First-principles data

Task: estimate the PBEsol result for YIn₂AlO₆ in R3 (uniaxially strained by +0.8% along [0001]).
Answer: calculated E_g (direct) 2.442 eV

Q: What does optB88-vdW give for CdZnTe2 in P-3m1 (remark: doubtful: the gap is so narrow that the bands may be crossed or inverted)?
A: The calculated band gap is 0.1 eV.

Q: What does r²SCAN give for calcite-type VBO₃?
A: The calculated band gap is 0.3 eV.

As measured, unstrained TiO2 (anatase, I41/amd) has a highest zone-centre phonon of 639 cm⁻¹ (powder, Raman).
Task: estimate the PBE result for anatase TiO₂ in I4₁/amd (uniaxially strained by +1% along [110]) (remark: without LO-TO splitting).
Answer: highest phonon wavenumber at q = 0 (without LO–TO splitting) 596 cm⁻¹

Q: What does r²SCAN give for PbTiO₃ in Imma (remark: doubtful)?
A: The calculated band gap is 1.9 eV.

Q: What does PBEsol give for Pt₂Cu₃ in R3̄m (ε_biax = +2% in the (112̄0) plane, all other strains zero)?
A: The density of electronic states g(E) within roughly 0.2 eV on either side of the Fermi level is 0.505 states/eV per atom.

Q: What does PET-OMat-S (machine-learned potential) give for a two-dimensional (2D) nanosheet of Pt₂STe (uniaxially strained by -0.5% along a shortest lattice vector)?
A: The E(ε) − E(0) is 0.065 meV/atom and the uniaxial stress as force per unit width (positive for tension) is -0.207 N/m.

Task: estimate the PBE result for Hf₉W₄Ni in P6₃/mmc.
Answer: net magnetization 0.0 μB/atom

Q: What does PBE give for Hf₃ZrO₈ in I4̄2m ((001) in-plane biaxial strain of +2%)?
A: The effective mass of electrons is 0.83 m0.

Task: estimate the rev-vdW-DF2 result for WCrP₂I₂ in P6̄m2.
Answer: density 7.638 g cm⁻³, mean nearest-neighbour (NN) spacing 2.565 angstrom, a 3.353 angstrom, c-axis lattice parameter 12.31 angstrom and average Cr-site bond length (6 nearest neighbors) 2.306 angstrom

Q: What does PBE give for V₅CoSb₃ in P6₃/mcm?
A: The E_form is 0.0 eV atom⁻¹.

When Y2O3 (Ia-3) is measured, the shear modulus is 67 GPa and the Young's modulus is 173 GPa (polycrystal, 293 K).
Task: estimate the PET-OMat-S (machine-learned potential) result for hexagonal Y₂O₃ in P3̄m1.
Answer: G_H 40.52 GPa, VRH Young's modulus 111.0 GPa, C11 242.3 GPa, C12 138.9 GPa, C13 98.11 GPa and C33 163.4 GPa